Calculated properties

Hf3SrAs4 [No. 194], neutral vacancy on the arsenic sublattice (V_As) (next to 6 Hf), 48-atom simulation cell / DFT (PBEsol) / density of states within about 0.4 eV of the Fermi energy 0.332 states/eV per atom
GaBP2 [P3m1], neutral B-on-Ga antisite (site 1 of 2), 32-atom cell, from the pure elements / TM (remark: doubtful: it includes the strain energy of another functional's geometry) / formation enthalpy 0.08 eV
SnFe3C [No. 221] / DFT (PBEsol) / density of states within about 0.4 eV of the Fermi energy 1.121 states/eV per atom
Ti4HfC2N3 [No. 160], substitutional niobium on the titanium site (Nb_Ti) (site 3 of 4), 1 of 16 replaced / DFT (r2SCAN) / lattice parameter a 3.076 Å / unit-cell parameter c 37.58 Å / average bond length at the dopant site (6 nearest neighbors) 2.185 Å / relative change in volume per atom 0.637 %
Si2CN4 [No. 41], substitutional tin on the carbon site (Sn_C), 1 of 4 replaced / DFT (r2SCAN) / ΔE_sub 4.00 eV
ZnPdLa2As2O2 [No. 115], neutral vacancy on the oxygen sublattice (V_O) (site 2 of 2), 32-atom simulation cell / DFT (r2SCAN) / density of states within about 0.4 eV of the Fermi energy 0.365 states/eV per atom
Ru2SrBa3O9 [No. 164], substitutional manganese on the ruthenium site (Mn_Ru), 1 of 6 replaced / DFT (r2SCAN) / density of states within about 0.4 eV of the Fermi energy 0.381 states/eV per atom / spin polarisation in the vicinity of the Fermi level 19.86 % / total spin magnetic moment of the cell 11.65 μB / largest on-site spin moment 2.718 μB
B3AlNAsP2 [No. 6] / DFT (PBEsol) / arithmetic mean of the Voigt and Reuss shear moduli 115.3 GPa / VRH Young's modulus 276.5 GPa / highest zone-center phonon frequency of the computed cell 782.9 cm⁻¹ / mixing energy relative to B3AlNP3 and B3AlNAs3 in the Amm2 structure 22.45 meV/atom / ν (Hill average) 0.199 / polycrystalline longitudinal elastic wave velocity vl 9.238 km/s
Cu2Ag [No. 227], neutral vacancy on the copper sublattice (V_Cu), supercell size: 24 atoms, chemical potential limit: Ag-rich / hybrid DFT (HSE06) (remark: doubtful: it includes the strain energy of another functional's geometry) / formation enthalpy 0.68 eV
Ti2Si [P-62m], (10-10) surface, 17.7 Å film / DFT (r2SCAN) / electron work function 3.96 eV
Cu2Pd9Mg [No. 123], neutral magnesium on the palladium site (Mg_Pd) (site 1 of 4), 48-atom simulation cell / DFT (r2SCAN) / density of states within about 0.4 eV of the Fermi energy 0.800 states/eV per atom
PbSeO4 [P21/c] / hybrid DFT (HSE06) / lattice parameter a 7.022 Å / unit-cell edge length b 7.478 Å / unit-cell parameter c 8.803 Å / mass per unit volume 6.285 g/cm^3 / mean nearest-neighbor separation 1.792 Å / angle β between the conventional lattice vectors a and c 126.8 degrees; vs observed: b = 7.407 Å (single crystal, single-crystal X-ray diffraction, on the paper's own axes), density 6.37 g/cm³ (293 K)
CoTa2 [No. 140], substitutional lead on the cobalt site (Pb_Co), 1 of 8 replaced / DFT-LDA / density of states within about 0.4 eV of the Fermi energy 0.966 states/eV per atom
ordered Sc0.5In0.5N [No. 26] / DFT (PBEsol) / S-wave velocity of the polycrystalline material 2.876 km/s / Debye temperature from elastic constants 393.1 K
Ta2Se [No. 129], substitutional rhodium on the tantalum site (Rh_Ta) (14-fold site), 1 of 16 replaced / HSE06+D3(BJ) / density of states within about 0.4 eV of the Fermi energy 0.433 states/eV per atom
Au4ScMg2Sr [No. 166], neutral magnesium on the scandium site (Mg_Sc), pure-element reservoirs, 32-atom supercell / hybrid DFT (HSE06) (remark: doubtful: it includes the strain energy of another functional's geometry) / formation enthalpy 0.69 eV
lithium ozonide (LiO3) [No. 44], (100)-oriented surface, 6.8 Å slab / MS1 / density of states within about 0.2 eV of the Fermi energy 0.413 states/eV per atom
La6GeAs3S2 [No. 2], neutral vacancy on the arsenic sublattice (V_As) (site 1 of 2), 36-atom simulation cell / DFT (PBEsol) / density of states within about 0.4 eV of the Fermi energy 0.412 states/eV per atom
SnPd [No. 194], (11-20)-oriented surface, 6.1 Å slab / hybrid DFT (HSE06) (remark: doubtful: it includes the strain energy of another functional's geometry) / surface energy σ 0.98 J m-2
Pt3Na3K3SbTe5 [No. 1], distant dopant pair / TM (remark: doubtful: it includes the strain energy of another functional's geometry) / binding energy Eb of the defect pair (negative for attraction) 0.003 eV
In4P2AsSb [P3m1], neutral In vacancy (next to 3 P and 1 Sb), 32-atom cell / DFT (PBEsol) (remark: doubtful: the moment doesn't fit the electron count, so bands are partly filled on this k-mesh) / total spin magnetic moment of the cell 0.667 μB / largest on-site spin moment 0.084 μB
γ-trititanium pentoxide, substitutional copper on the titanium site (Cu_Ti) (site 2 of 2), 1 of 12 replaced / GFN1-xTB (tight binding) / density of states within about 0.4 eV of the Fermi energy 1.105 states/eV per atom
Th2S2SeH2, substitutional bismuth on the selenium site (Bi_Se) in a sheet, 1 of 4 replaced / HSE12 / valence band maximum below the vacuum level 7.12 eV
In4CuPd2 [No. 166], (10-11)-oriented surface, 3.6 Å slab / hybrid DFT (HSE06) / calculated bandgap energy 0.00 eV
CoSrSeO6 [No. 149] / r²SCAN+rVV10 (remark: doubtful: it includes the strain energy of another functional's geometry) / formation energy from the elements -1.55 eV atom⁻¹
pyrite-type lead(IV) oxide / hybrid DFT (HSE06) / calculated bandgap energy 0.00 eV; vs observed: PbO2 (β, P42/mnm): optical gap 1.7 eV
AgCuZn2 [I-4m2], neutral Ag-on-Zn antisite (site 1 of 2), 36-atom cell, from the pure elements / PET-OMat-S (machine-learned potential) / formation enthalpy 0.21 eV
FeTeO3F [No. 14], neutral copper interstitial defect (Cu_i), 48-atom simulation cell / r²SCAN+rVV10 (remark: not the ground state) / total spin magnetic moment of the cell 39 μB / largest on-site spin moment 4.048 μB
ZrHfSSe3 [No. 156], substitutional iodine on the sulfur site (I_S) (next to 3 Zr), 1 of 6 replaced / HSE06+D3(BJ) / calculated energy separation between the highest filled and lowest empty states 0.000 eV
SnV2HfS8 [No. 6] / r²SCAN+D3(BJ) / calculated bandgap energy 0.00 eV
Heusler AlCo2Ta, substitutional lanthanum on the tantalum site (La_Ta), 1 of 8 replaced / rev-vdW-DF2 / density of states within about 0.4 eV of the Fermi energy 0.643 states/eV per atom / spin polarisation in the vicinity of the Fermi level 5.93 % / total spin magnetic moment of the cell 12.55 μB / largest on-site spin moment 0.904 μB
orthorhombic calcium metaplumbate, (001)-oriented surface, 8.5 Å slab / hybrid DFT (HSE06) / surface energy σ 0.98 J m-2